First-principles data

| Crystal | Space group | Case | observed | Functional | Remark | Electron affinity χ [eV] |
|---|---|---|---|---|---|---|
| zinc-blende GaP | F-43m | (110) surface, 11.7 Å film | electron affinity 3.74 eV ((110) face, photoemission ionisation energy less the band gap) | PBEsol+D3(BJ) | - | 4.14 |
| Cd1 Hg1 S1 Se1 | #156 | (11-20) surface, 4.2 Å thin film | - | DFT-HSE06 | - | 3.47 |
| Mo1 Se3 Te1 W1 | - | 2D slab | - | DFT-PBE | doubtful | 3.89 |
| Ge4 Si1 | #12 | (100) surface, H-terminated 17.2 Å slab | - | DFT (LDA) | - | 3.58 |
| InGaSeTe | R3m | sheet, 2 layers | - | DFT-r2SCAN | doubtful | 4.44 |
| Hf4 S1 Se3 Te4 | - | 2D slab | - | rSCAN | - | 4.79 |
| Pb2 Se2 Sn1 Te1 | #44 | (010) surface, 9.3 Å thin film | - | DFT-PBEsol | - | 3.88 |
| GeBi2Te4 | R3m | sheet, 1 layer | - | DFT-PBE | doubtful | 4.36 |